DFT results

* Al₃N₇Sc₄ [C2/m], Zn atom occupying an Al lattice site (site 1 of 2), 1 of 9 replaced: r2SCAN+SOC theoretical largest gap near EF 1.239 eV, theoretical E_LUMO − E_HOMO 0.000 eV
* ordered AgBr₀.₇₅I₀.₂₅ [I4̄2m], neutral missing Br atom (site 1 of 2), 32 atoms per supercell: BEEF-vdW theoretical largest gap near EF 1.762 eV, theoretical E_LUMO − E_HOMO 0.000 eV; vs observed: undoped AgBr0.75I0.25 (alloy, Fm-3m): band gap = 2.45 eV (4.2 K, analysis of the indirect optical absorption edge)